{"formula": "CoFe₂Hf₆N₆", "sg": "Fmmm", "xc": "r2SCAN", "volume per atom [A^3/atom]": 11.6}
{"formula": "ZnNi₂Y₃", "sg": "P4/mmm", "xc": "PET-OMat-S (machine-learned potential)", "volume per atom [A^3/atom]": 20.4}
{"formula": "Ni₂HfAs₂", "sg": "P-3m1", "xc": "MACE-MPA-0 (machine-learned potential)", "volume per atom [A^3/atom]": 16.1}
{"formula": "InZnPd₂", "sg": "Fm-3m", "xc": "r2SCAN", "volume per atom [A^3/atom]": 15.8}
{"formula": "Pd₂Cs₄TeSe₃", "sg": "Pm", "xc": "PBEsol", "volume per atom [A^3/atom]": 32.7}
{"formula": "SnCa₁₂Si₃O₄", "sg": "Im-3m", "xc": "PBEsol", "volume per atom [A^3/atom]": 20.7}
{"formula": "SnAgSiGeTe₄", "sg": "P2/m", "xc": "PBEsol", "volume per atom [A^3/atom]": 25.6}
{"formula": "Bi₂CoLa₄", "sg": "I4/mmm", "xc": "r2SCAN", "volume per atom [A^3/atom]": 32.2}
{"formula": "Ca2Cu3NiAs4", "sg": "P-4m2", "xc": "PET-OMat-S (machine-learned potential)", "volume per atom [A^3/atom]": 17.6}
{"formula": "Ag5PdAl9", "sg": "R3", "xc": "PBEsol", "volume per atom [A^3/atom]": 17.1}
{"formula": "strontium disilicide", "sg": "P-3m1", "xc": "PET-MAD-S 1.6 (machine-learned potential)", "volume per atom [A^3/atom]": 23.5, "experiment": "SrSi2 (P4332): volume = 23.26 Å³/atom (diffraction)"}
{"formula": "Cs2PtTe2", "sg": "C2/m", "xc": "PBEsol", "volume per atom [A^3/atom]": 37.0}